## VSe (space group P63/mmc)
r2SCAN+SOC results
remark: not the ground state
maximum local spin moment: 2.660 μ_B
maximum absolute m_orb over all atomic sites: 0.019 μ_B

## intermetallic SrPd3Au2 (space group P6/mmm)
DFT (PBEsol) results
lowest zone-centre optic mode frequency (negative when imaginary): 41.62 cm-1
optical reflectivity at a wavelength of 589 nm: 59.59 %
index of refraction n for 589 nm light: 2.565
extinction coefficient at 589 nm: 3.561
extinction coefficient at 193 nm: 1.506

## Ba2NbO4 (barium niobium oxide) (space group I4/mmm)
DFT (PBEsol) results
calculated E_g: 0.00 eV

## intermetallic Sc2Fe2CoAl (space group C2/m), under biaxial strain of -2% in the (100) plane
DFT (PBEsol) results
cell length a: 8.638 Å
cell parameter along the b axis: 4.819 Å
c-axis lattice parameter: 4.803 Å
ρ: 5.734 g/cm³
average distance from each atom to its closest neighbor: 2.534 Å
distance from cobalt to the closest atom in its first coordination shell: 2.402 Å

## intermetallic ScAgZnAl (space group F-43m)
HSE06 hybrid DFT results
formation enthalpy: -0.33 eV per atom

## Na4MgSi2Se6 (space group C2), uniaxial strain ∥ [100]: -3%
r2SCAN meta-GGA results
V/N: 23.1 Å³ per atom

## TiSn2PtS8 (titanium tin platinum sulfide) (space group Cm)
r2SCAN+rVV10 results
V/N: 21.2 Å³ per atom

## intermetallic SrCaAu2Ga2 (space group P-3m1), uniaxial strain ∥ [0001]: -3%
r2SCAN meta-GGA results
cell length a: 4.596 Å
c-axis lattice parameter: 7.499 Å
ρ: 8.001 g/cm³
average distance from each atom to its closest neighbor: 2.854 Å
distance from calcium to the closest atom in its first coordination shell: 3.110 Å
largest Ca–ligand distance in the first coordination shell: 3.115 Å

## CoPd2NiSi4 (cobalt palladium nickel silicide) (space group Pm), under biaxial strain of -1% in the (001) plane
MACE-MPA-0 (machine-learned potential) results
strain energy: 2.466 meV/atom
mean in-plane stress σ_∥ (positive = tensile): -3.005 GPa

## HfZr7B4N4 (space group Cm)
DFT (PBEsol) results
V/N: 12.5 Å³ per atom

## Ca2SnSiP4 (space group I-4), at the lattice parameters of Cd2SnSiP4
SCAN0 results
calculated E_g: 3.16 eV

## intermetallic HfPd2In (space group P4/mmm), under biaxial strain of -0.8% in the (001) plane
DFT (PBEsol) results
electronic density of states near the Fermi level (within about 0.2 eV): 0.502 states/eV per atom
average electron speed at the Fermi level: 4.245 10⁵ m/s
strain energy: 1.349 meV/atom
mean in-plane stress σ_∥ (positive = tensile): -1.357 GPa

## intermetallic Ta3Cr5 (space group Cmmm)
r2SCAN meta-GGA results
V/N: 13.8 Å³ per atom

## Pd2PtB2 (space group C2)
revTPSS results
electronic density of states near the Fermi level (within about 0.2 eV): 0.145 states/eV per atom

## Cr2TiTe2Se2 (space group Cm), uniaxial strain ∥ [100]: -0.5%
DFT (PBEsol) results
net magnetization: 0.92 μB/atom

## TiZr2CrN4 (space group R3m)
DFT (PBEsol) results
V/N: 10.3 Å³ per atom

## C6H5N3OS (space group P21), P = 4 GPa
rVV10 results
remark: without LO-TO splitting
highest phonon wavenumber at q = 0 (without LO–TO splitting): 3141 cm-1

## Sb3Se4 (space group P63/m)
PET-OMat-S (machine-learned potential) results
lowest zone-centre optic mode frequency (negative when imaginary): -34.39 cm-1

## LiNbRuSi (lithium niobium ruthenium silicide) (space group F-43m)
evGW0@r2SCAN results
calculated minimum direct energy gap: 1.818 eV

## lanthanum (space group I4/mmm)
r2SCAN+rVV10 results
V/N: 36.3 Å³ per atom
experiment: La (Fm-3m): volume 37.03 Å³/atom (diffraction)

## Ta2MnSe4 (tantalum manganese selenide) (space group C2/m), parallel spin configuration
HSE06 hybrid DFT results
maximum local spin moment: 4.359 μ_B

## Cd3SnS2Se2 (space group Pmm2)
optB86b-vdW results
formation enthalpy: -0.56 eV per atom

## Ga2InPAs2 (space group Imm2)
DFT (PBEsol) results
formation enthalpy: -0.29 eV per atom

## Zr6GeP2 (space group P-62m)
HSE06 hybrid DFT results
formation enthalpy: -1.06 eV per atom